DFT results

Within Boltzmann equation in r2SCAN+rVV10, chalcopyrite CdSnP2 (temperature: 300) is found to have a mean phonon thermal conductivity κ_ph at 300 K calculated using r2SCAN with van der Waals corrections of 16.6 W/m-K, a r2SCAN BTE phonon thermal conductivity κ_ph in the direction of poorest heat conduction at 300 K of 16.57 W/m-K, a highest-to-lowest directional ratio of lattice thermal conductivity κ_l at 300 K obtained by solving the BTE with r2SCAN force constants of 1.00, a mean phonon Γ/ω at 300 K (r2SCAN BTE) of 0.48 % and a relative coherence contribution to the lattice thermal conductivity at 300 K (BTE, r2SCAN) of 0.61 %. Experiment gives it a thermal conductivity of 14 W/(m K) (chalcopyrite, 300 K).
Within Boltzmann equation in r2SCAN+rVV10, LiGaGe2N4 (space group No. 121) (temperature: 300) is found to have a mean phonon thermal conductivity κ_ph at 300 K calculated using r2SCAN with van der Waals corrections of 80.4 W/m-K, a r2SCAN BTE phonon thermal conductivity κ_ph in the direction of poorest heat conduction at 300 K of 78.70 W/m-K, a highest-to-lowest directional ratio of lattice thermal conductivity κ_l at 300 K obtained by solving the BTE with r2SCAN force constants of 1.03, a mean phonon Γ/ω at 300 K (r2SCAN BTE) of 0.29 % and a relative coherence contribution to the lattice thermal conductivity at 300 K (BTE, r2SCAN) of 0.18 %.
Within Boltzmann equation in r2SCAN+rVV10, AuIn3Te5 (space group No. 146) (temperature: 300) is found to have a mean phonon thermal conductivity κ_ph at 300 K calculated using r2SCAN with van der Waals corrections of 0.31 W/m-K, a r2SCAN BTE phonon thermal conductivity κ_ph in the direction of poorest heat conduction at 300 K of 0.31 W/m-K, a highest-to-lowest directional ratio of lattice thermal conductivity κ_l at 300 K obtained by solving the BTE with r2SCAN force constants of 1.05, a mean phonon Γ/ω at 300 K (r2SCAN BTE) of 3.22 % and a relative coherence contribution to the lattice thermal conductivity at 300 K (BTE, r2SCAN) of 29.40 %.
Within Boltzmann equation in r2SCAN+rVV10, AgP2 (space group No. 14) (temperature: 300) is found to have a mean phonon thermal conductivity κ_ph at 300 K calculated using r2SCAN with van der Waals corrections of 1.35 W/m-K, a r2SCAN BTE phonon thermal conductivity κ_ph in the direction of poorest heat conduction at 300 K of 1.07 W/m-K, a highest-to-lowest directional ratio of lattice thermal conductivity κ_l at 300 K obtained by solving the BTE with r2SCAN force constants of 1.65, a mean phonon Γ/ω at 300 K (r2SCAN BTE) of 2.80 % and a relative coherence contribution to the lattice thermal conductivity at 300 K (BTE, r2SCAN) of 9.00 %. Experimentally, AgP2 (P21/c) has a thermal conductivity of 1.2 W/(m K) (polycrystal, 295 K, less the electrons' part, lattice part of the measured thermal conductivity).
Within Boltzmann equation in r2SCAN+rVV10, PdSnS4 (space group No. 166) (temperature: 300) is found to have a mean phonon thermal conductivity κ_ph at 300 K calculated using r2SCAN with van der Waals corrections of 34.4 W/m-K, a mean phonon Γ/ω at 300 K (r2SCAN BTE) of 0.90 % and a relative coherence contribution to the lattice thermal conductivity at 300 K (BTE, r2SCAN) of 0.00 %.
Within Boltzmann equation in r2SCAN+rVV10, CdIn4P4Se (space group No. 160) (temperature: 300) is found to have a mean phonon thermal conductivity κ_ph at 300 K calculated using r2SCAN with van der Waals corrections of 12.5 W/m-K, a r2SCAN BTE phonon thermal conductivity κ_ph in the direction of poorest heat conduction at 300 K of 8.35 W/m-K, a highest-to-lowest directional ratio of lattice thermal conductivity κ_l at 300 K obtained by solving the BTE with r2SCAN force constants of 1.75, a mean phonon Γ/ω at 300 K (r2SCAN BTE) of 0.79 % and a relative coherence contribution to the lattice thermal conductivity at 300 K (BTE, r2SCAN) of 0.62 %.
ZnAl2GeSb4 (space group No. 121) (temperature: 300) was studied in Boltzmann equation in r2SCAN+rVV10, where its mean phonon thermal conductivity κ_ph at 300 K calculated using r2SCAN with van der Waals corrections equals 26.5 W/m-K, its r2SCAN BTE phonon thermal conductivity κ_ph in the direction of poorest heat conduction at 300 K equals 26.10 W/m-K, its highest-to-lowest directional ratio of lattice thermal conductivity κ_l at 300 K obtained by solving the BTE with r2SCAN force constants equals 1.02, its mean phonon Γ/ω at 300 K (r2SCAN BTE) equals 0.54 % and its relative coherence contribution to the lattice thermal conductivity at 300 K (BTE, r2SCAN) equals 0.26 %.
Within Boltzmann equation in r2SCAN+rVV10, sulvanite Cu3VS4 (temperature: 300) is found to have a mean phonon thermal conductivity κ_ph at 300 K calculated using r2SCAN with van der Waals corrections of 10.8 W/m-K, a r2SCAN BTE phonon thermal conductivity κ_ph in the direction of poorest heat conduction at 300 K of 10.84 W/m-K, a highest-to-lowest directional ratio of lattice thermal conductivity κ_l at 300 K obtained by solving the BTE with r2SCAN force constants of 1.00, a mean phonon Γ/ω at 300 K (r2SCAN BTE) of 1.40 % and a relative coherence contribution to the lattice thermal conductivity at 300 K (BTE, r2SCAN) of 1.00 %.
Within Boltzmann equation in r2SCAN+rVV10, ZnBeTe2 (space group No. 115) (temperature: 300) is found to have a mean phonon thermal conductivity κ_ph at 300 K calculated using r2SCAN with van der Waals corrections of 21.4 W/m-K, a r2SCAN BTE phonon thermal conductivity κ_ph in the direction of poorest heat conduction at 300 K of 18.84 W/m-K, a highest-to-lowest directional ratio of lattice thermal conductivity κ_l at 300 K obtained by solving the BTE with r2SCAN force constants of 1.20, a mean phonon Γ/ω at 300 K (r2SCAN BTE) of 0.50 % and a relative coherence contribution to the lattice thermal conductivity at 300 K (BTE, r2SCAN) of 0.00 %.
Within Boltzmann equation in r2SCAN+rVV10, RaHfTe3 (space group No. 62) (temperature: 300) is found to have a mean phonon thermal conductivity κ_ph at 300 K calculated using r2SCAN with van der Waals corrections of 1.09 W/m-K, a r2SCAN BTE phonon thermal conductivity κ_ph in the direction of poorest heat conduction at 300 K of 0.92 W/m-K, a highest-to-lowest directional ratio of lattice thermal conductivity κ_l at 300 K obtained by solving the BTE with r2SCAN force constants of 1.34, a mean phonon Γ/ω at 300 K (r2SCAN BTE) of 3.71 % and a relative coherence contribution to the lattice thermal conductivity at 300 K (BTE, r2SCAN) of 21.71 %.
PtAl2Te4 (space group No. 87) (temperature: 300) was studied in Boltzmann equation in r2SCAN+rVV10 (remark: relaxed again to a volume 9% larger than its try's), where its mean phonon thermal conductivity κ_ph at 300 K calculated using r2SCAN with van der Waals corrections equals 7 W/m-K, its r2SCAN BTE phonon thermal conductivity κ_ph in the direction of poorest heat conduction at 300 K equals 6.76 W/m-K, its highest-to-lowest directional ratio of lattice thermal conductivity κ_l at 300 K obtained by solving the BTE with r2SCAN force constants equals 1.05, its mean phonon Γ/ω at 300 K (r2SCAN BTE) equals 0.84 % and its relative coherence contribution to the lattice thermal conductivity at 300 K (BTE, r2SCAN) equals 0.60 %.
Ru2VIn (space group No. 225) (temperature: 300) was studied in Boltzmann equation in r2SCAN+rVV10 (remark: without scattering by electrons), where its mean phonon thermal conductivity κ_ph at 300 K calculated using r2SCAN with van der Waals corrections equals 12.2 W/m-K, its r2SCAN BTE phonon thermal conductivity κ_ph in the direction of poorest heat conduction at 300 K equals 12.20 W/m-K and its highest-to-lowest directional ratio of lattice thermal conductivity κ_l at 300 K obtained by solving the BTE with r2SCAN force constants equals 1.00.
Be5Se4S (space group No. 82) (temperature: 300) was studied in Boltzmann equation in r2SCAN+rVV10, where its mean phonon thermal conductivity κ_ph at 300 K calculated using r2SCAN with van der Waals corrections equals 56.8 W/m-K, its r2SCAN BTE phonon thermal conductivity κ_ph in the direction of poorest heat conduction at 300 K equals 56.29 W/m-K, its highest-to-lowest directional ratio of lattice thermal conductivity κ_l at 300 K obtained by solving the BTE with r2SCAN force constants equals 1.03, its mean phonon Γ/ω at 300 K (r2SCAN BTE) equals 0.21 % and its relative coherence contribution to the lattice thermal conductivity at 300 K (BTE, r2SCAN) equals 0.21 %.
Within Boltzmann equation in r2SCAN+rVV10, Ba2CaBi2 (space group No. 62) (temperature: 300) is found to have a mean phonon thermal conductivity κ_ph at 300 K calculated using r2SCAN with van der Waals corrections of 0.44 W/m-K, a r2SCAN BTE phonon thermal conductivity κ_ph in the direction of poorest heat conduction at 300 K of 0.33 W/m-K, a highest-to-lowest directional ratio of lattice thermal conductivity κ_l at 300 K obtained by solving the BTE with r2SCAN force constants of 1.69, a mean phonon Γ/ω at 300 K (r2SCAN BTE) of 3.50 % and a relative coherence contribution to the lattice thermal conductivity at 300 K (BTE, r2SCAN) of 25.00 %.
Within Boltzmann equation in r2SCAN+rVV10, Cu2ZnGe5P8 (space group No. 5) (temperature: 300) is found to have a mean phonon thermal conductivity κ_ph at 300 K calculated using r2SCAN with van der Waals corrections of 36.7 W/m-K, a r2SCAN BTE phonon thermal conductivity κ_ph in the direction of poorest heat conduction at 300 K of 34.81 W/m-K, a highest-to-lowest directional ratio of lattice thermal conductivity κ_l at 300 K obtained by solving the BTE with r2SCAN force constants of 1.09 and a mean phonon Γ/ω at 300 K (r2SCAN BTE) of 0.61 %.
Within Boltzmann equation in r2SCAN+rVV10, BeSeO4 (space group No. 82) (temperature: 300) is found to have a mean phonon thermal conductivity κ_ph at 300 K calculated using r2SCAN with van der Waals corrections of 19.4 W/m-K, a r2SCAN BTE phonon thermal conductivity κ_ph in the direction of poorest heat conduction at 300 K of 17.27 W/m-K, a highest-to-lowest directional ratio of lattice thermal conductivity κ_l at 300 K obtained by solving the BTE with r2SCAN force constants of 1.19, a mean phonon Γ/ω at 300 K (r2SCAN BTE) of 0.96 % and a relative coherence contribution to the lattice thermal conductivity at 300 K (BTE, r2SCAN) of 0.54 %.
SrGd2ThAs4 (space group No. 13) (temperature: 300) was studied in Boltzmann equation in r2SCAN+rVV10 (remark: without scattering by electrons or spins), where its mean phonon thermal conductivity κ_ph at 300 K calculated using r2SCAN with van der Waals corrections equals 6.3 W/m-K, its r2SCAN BTE phonon thermal conductivity κ_ph in the direction of poorest heat conduction at 300 K equals 5.81 W/m-K and its highest-to-lowest directional ratio of lattice thermal conductivity κ_l at 300 K obtained by solving the BTE with r2SCAN force constants equals 1.13.
Within Boltzmann equation in r2SCAN+rVV10, Ta2Fe4ZnSi (space group No. 123) (temperature: 300) is found to have a mean phonon thermal conductivity κ_ph at 300 K calculated using r2SCAN with van der Waals corrections of 20.8 W/m-K, a r2SCAN BTE phonon thermal conductivity κ_ph in the direction of poorest heat conduction at 300 K of 19.08 W/m-K, a highest-to-lowest directional ratio of lattice thermal conductivity κ_l at 300 K obtained by solving the BTE with r2SCAN force constants of 1.13, a mean phonon Γ/ω at 300 K (r2SCAN BTE) of 0.33 % and a relative coherence contribution to the lattice thermal conductivity at 300 K (BTE, r2SCAN) of 0.48 %.
CuAu-type InGaP2 (temperature: 300) was studied in Boltzmann equation in r2SCAN+rVV10, where its mean phonon thermal conductivity κ_ph at 300 K calculated using r2SCAN with van der Waals corrections equals 58.3 W/m-K, its r2SCAN BTE phonon thermal conductivity κ_ph in the direction of poorest heat conduction at 300 K equals 50.80 W/m-K, its highest-to-lowest directional ratio of lattice thermal conductivity κ_l at 300 K obtained by solving the BTE with r2SCAN force constants equals 1.22, its mean phonon Γ/ω at 300 K (r2SCAN BTE) equals 0.26 % and its relative coherence contribution to the lattice thermal conductivity at 300 K (BTE, r2SCAN) equals 0.05 %.
wurtzite MgSe (space group P63mc) (temperature: 300) was studied in Boltzmann equation in r2SCAN+rVV10, where its mean phonon thermal conductivity κ_ph at 300 K calculated using r2SCAN with van der Waals corrections equals 23.5 W/m-K, its r2SCAN BTE phonon thermal conductivity κ_ph in the direction of poorest heat conduction at 300 K equals 22.12 W/m-K, its highest-to-lowest directional ratio of lattice thermal conductivity κ_l at 300 K obtained by solving the BTE with r2SCAN force constants equals 1.18, its mean phonon Γ/ω at 300 K (r2SCAN BTE) equals 0.71 % and its relative coherence contribution to the lattice thermal conductivity at 300 K (BTE, r2SCAN) equals 0.17 %.
MoO2 (space group P63/mmc) (temperature: 300) was studied in Boltzmann equation in r2SCAN+rVV10, where its mean phonon thermal conductivity κ_ph at 300 K calculated using r2SCAN with van der Waals corrections equals 144.8 W/m-K, its r2SCAN BTE phonon thermal conductivity κ_ph in the direction of poorest heat conduction at 300 K equals 4.02 W/m-K, its highest-to-lowest directional ratio of lattice thermal conductivity κ_l at 300 K obtained by solving the BTE with r2SCAN force constants equals 53.50, its mean phonon Γ/ω at 300 K (r2SCAN BTE) equals 0.36 % and its relative coherence contribution to the lattice thermal conductivity at 300 K (BTE, r2SCAN) equals 0.02 %.
Within Boltzmann equation in r2SCAN+rVV10, Ba8AgP5 (space group P2221) (temperature: 300) is found to have a mean phonon thermal conductivity κ_ph at 300 K calculated using r2SCAN with van der Waals corrections of 0.96 W/m-K, a r2SCAN BTE phonon thermal conductivity κ_ph in the direction of poorest heat conduction at 300 K of 0.92 W/m-K, a highest-to-lowest directional ratio of lattice thermal conductivity κ_l at 300 K obtained by solving the BTE with r2SCAN force constants of 1.07, a mean phonon Γ/ω at 300 K (r2SCAN BTE) of 3.20 % and a relative coherence contribution to the lattice thermal conductivity at 300 K (BTE, r2SCAN) of 21.00 %.
Within Boltzmann equation in r2SCAN+rVV10, ZnAlAsSe (space group No. 160) (temperature: 300) is found to have a mean phonon thermal conductivity κ_ph at 300 K calculated using r2SCAN with van der Waals corrections of 18.9 W/m-K, a r2SCAN BTE phonon thermal conductivity κ_ph in the direction of poorest heat conduction at 300 K of 16.57 W/m-K, a highest-to-lowest directional ratio of lattice thermal conductivity κ_l at 300 K obtained by solving the BTE with r2SCAN force constants of 1.21, a mean phonon Γ/ω at 300 K (r2SCAN BTE) of 0.63 % and a relative coherence contribution to the lattice thermal conductivity at 300 K (BTE, r2SCAN) of 0.32 %.
Within Boltzmann equation in r2SCAN+rVV10, Be3SiSb2Te2 (space group P-4m2) (temperature: 300) is found to have a mean phonon thermal conductivity κ_ph at 300 K calculated using r2SCAN with van der Waals corrections of 58.0 W/m-K, a r2SCAN BTE phonon thermal conductivity κ_ph in the direction of poorest heat conduction at 300 K of 44.39 W/m-K, a highest-to-lowest directional ratio of lattice thermal conductivity κ_l at 300 K obtained by solving the BTE with r2SCAN force constants of 1.46, a mean phonon Γ/ω at 300 K (r2SCAN BTE) of 0.22 % and a relative coherence contribution to the lattice thermal conductivity at 300 K (BTE, r2SCAN) of 0.06 %.